DFT results

## ferroelectric LiNbO3 (R3c), ε_[0001] = -1.6%, uniaxial
GLLB-SC results
calculated bandgap energy: 6.03 eV
expt.: unstrained LiNbO3 (R3c): band gap = 4.19 eV (ultraviolet reflectivity)

## ordered Sn0.5Si0.5O2 (Pc), +4.5% (001) biaxial strain, out-of-plane dimension fixed
PBEsol results
calculated bandgap energy: 3.09 eV

## Hg4ZnTe5 (Imm2)
revPBE results
calculated bandgap energy: 0.00 eV

## Al1 In1 O3 (P6_3/mmc)
PBE results
calculated bandgap energy: 2.38 eV

## Mg2SnSiO6 (R3), on the lattice of Mg2SnGeO6
r2SCAN0 results
calculated bandgap energy: 6.20 eV

## ordered Mg0.25Zn0.75O (Cm), +1.2% (100) biaxial strain
HSE06@PBE results
calculated bandgap energy: 3.13 eV
expt.: Mg0.25Zn0.75O (alloy, P63mc): band gap = 3.83 eV (film, optical absorption)

## AlTaO4 (C2/c), +2.25% biaxial strain in the (001) plane
HSE06@PBE results
calculated bandgap energy: 5.44 eV

## B2 Fe3 Ni1 (Fmm2), ε_[001] = -3%, uniaxial
revTPSS results
calculated bandgap energy: 0.00 eV

## ordered Si0.5Ge0.5 (Imm2)
r2SCAN results
calculated bandgap energy: 0.61 eV
expt.: Si0.5Ge0.5 (alloy, amorphous): optical gap = 1.43 eV (film, hydrogenated a-Si,Ge:H, about 50 at.% Ge, magnetron sputtered, Tauc plot)

## Ce1 O1 Te1 (F-43m)
PBE results
calculated bandgap energy: 0.72 eV

## Al1 As1 O4 (P3_121), +3% (0001) biaxial strain, out-of-plane dimension fixed
PBE results
calculated bandgap energy: 3.74 eV

## Cu, under 9 GPa pressure
rSCAN results
calculated bandgap energy: 0.00 eV
expt.: Cu (Fm-3m) at ambient pressure: band gap = 0 eV (a metal, no gap)

## ordered AlP0.25As0.75 (Cm), -0.75% (001) biaxial strain
PBE0@PBE results
calculated bandgap energy: 2.97 eV

## ordered Cd0.25Zn0.75O (P3m1), +1.5% (0001) biaxial strain
LAK results
calculated bandgap energy: 0.77 eV
expt.: Cd0.25Zn0.75O (alloy, P63mc): band gap = 2.46 eV (film, near-band-edge luminescence)

## Bi2 In5 P3 (I-4m2)
r2SCAN results
calculated bandgap energy: 0.00 eV

## Se1 Zn1
PBE+D3(BJ) results
calculated bandgap energy: 1.34 eV
expt.: band gap = 2.8 eV (cubic)